Computed values

## trigonal Zn2NCl [#156]
PBE+D3(BJ) results
softest optical mode frequency at q = 0 (negative if unstable): 69.73 cm^-1

## tetragonal TiHfN2 [#129], (100) surface, 9.4 Å thin film
PBEsol results
remark: doubtful: it includes the strain energy of another functional's geometry
surface energy γ: 2.93 J m⁻²

## O3-FeNaO2
r2SCAN results
remark: not the ground state
net magnetization: 1.25 μB/atom
lab value: saturation moment per atom 1.25 μB (in a saturating field, pulsed-field magnetization to 25 T)

## monoclinic Zn3MgSSe3 [#6], point defect Ga_Zn (site 5 of 6), site fraction 1/12
mBJ results
calculated maximum bandgap in the neighbourhood of the Fermi energy: 2.499 eV
calculated highest occupied to lowest unoccupied eigenvalue gap: 0.000 eV

## monoclinic ZrHfCl8 [#3]
PET-OMat-S+D3(BJ) (machine-learned potential) results
bulk modulus B: 11 GPa

## delta-SnAu, (10-10) surface, 15.0 Å thin film
SevenNet-l3i5 (machine-learned potential) results
surface energy γ: 0.33 J m⁻²

## PdNiGeSi [Pmn21], (100) surface, 6.7 Å film
PBE results
⟨d_NN⟩: 2.338 Å
film thickness measured between the outermost atomic centers: 5.043 Å
shortest nearest-neighbor distance: 2.218 Å

## tetragonal SnScSe2I [#119], point defect Al_Sn, site fraction 1/5
PBEsol results
remark: doubtful
net magnetic moment of the simulation cell (spin only): 0.476 μB
largest single-site spin moment (m_max): 0.053 μB

## monoclinic Ta2ScYO8 [#3]
PBEsol results
remark: doubtful
m_e*: 1.73 m_0

## orthorhombic WSnO5 [#26]
LDA results
ΔE_f: -2.09 eV atom⁻¹

## trigonal IrRu [#164]
r2SCAN results
remark: doubtful: it includes the strain energy of another functional's geometry
ΔE_f: -0.02 eV atom⁻¹

## NiTeSe [P3m1]
PBEsol results
electronic DOS in a window of about ±0.4 eV centered on the Fermi energy: 0.479 states/eV per atom

## orthorhombic SnPbO2 [#51], freestanding sheet, 2-layer
rev-vdW-DF2 results
CBM depth below vacuum: 3.00 eV

## tetragonal Bi2MgO6 [#136], (100) surface, 7.3 Å thin film
LDA results
valence band maximum below the vacuum level: 8.10 eV

## tetragonal Ru2LaSi2 [#139], (100) surface, 8.4 Å thin film
r2SCAN results
electronic DOS in a window of about ±0.2 eV centered on the Fermi energy: 0.701 states/eV per atom

## monoclinic TaTi2HfSi8 [#6], point defect Mg_Ti (site 2 of 2), site fraction 1/4
PBEsol results
substitutional energy: 2.52 eV

## WMoTe4 [Pmn21], sheet, 1 layer
r2SCAN results
electron work function: 4.49 eV

## rocksalt TaC [#225], neutral point defect H_i, tantalum-rich, 32 atoms/cell
r2SCAN results
remark: doubtful: it includes the strain energy of another functional's geometry
E_form: 2.05 eV

## orthorhombic ZrHf3N4 [#44], (100) surface, 6.3 Å thin film
PBE results
⟨d_NN⟩: 2.142 Å
film thickness measured between the outermost atomic centers: 4.721 Å
shortest nearest-neighbor distance: 2.063 Å

## cubic C [#227], (111) surface, 14.4 Å thick hydrogen-passivated film
PBE results
valence band maximum below the vacuum level: 3.49 eV

## trigonal HgCd2S2Se [#156], neutral point defect Va_Cd (next to 1 S and 3 Se), supercell size: 24 atoms, reference: pure elements
PBE results
E_form: 3.27 eV

## orthorhombic Ag2GeS3 [#36], (100) surface, 5.8 Å thin film
r2SCAN results
CBM depth below vacuum: 3.99 eV

## monoclinic Ru5Co4Rh3 [#5]
PBEsol results
remark: doubtful
net magnetization: 0.32 μB/atom

## monoclinic Th3YP8 [#6]
PET-OMat-S (machine-learned potential) results
Debye characteristic temperature from elastic data: 344.6 K

## alpha-Co [#194], (0001) surface, 9.9 Å thin film
PBEsol results
surface energy γ: 2.54 J m⁻²
lab value: Co (β (HCP), P63/mmc): mean surface energy 2.1 J/m²

## 3R-WS2 [#160], freestanding sheet, 1L
LDA results
CBM depth below vacuum: 3.66 eV

## trigonal Sn2Si3C4Ge [#156], (11-20) surface, 3.4 Å thin film
revPBE results
remark: doubtful: it includes the strain energy of another functional's geometry
surface energy γ: 0.82 J m⁻²

## ZnO, (10-10) surface, 8.5 Å thin film
PBE results
valence band maximum below the vacuum level: 5.82 eV
lab value: ionisation energy 7.82 eV ((10-10) face)

## orthorhombic SnZnCdO4 [#74], neutral point defect Sn_Zn, 28-atom host supercell
PBEsol results
average outward displacement of the defect's nearest neighbors: 0.137 Å
maximum atomic displacement in the host lattice: 0.153 Å

## monoclinic AlCu5 [#12]
PBE results
shortest nearest-neighbor distance: 2.551 Å

## cubic LiNaSe [#216]
MACE-MPA-0 (machine-learned potential) results
atomic volume: 22.9 Å^3/atom

## rhombohedral NbHfCN [#160], point defect W_Nb, site fraction 1/7
PBEsol results
electronic DOS in a window of about ±0.4 eV centered on the Fermi energy: 0.316 states/eV per atom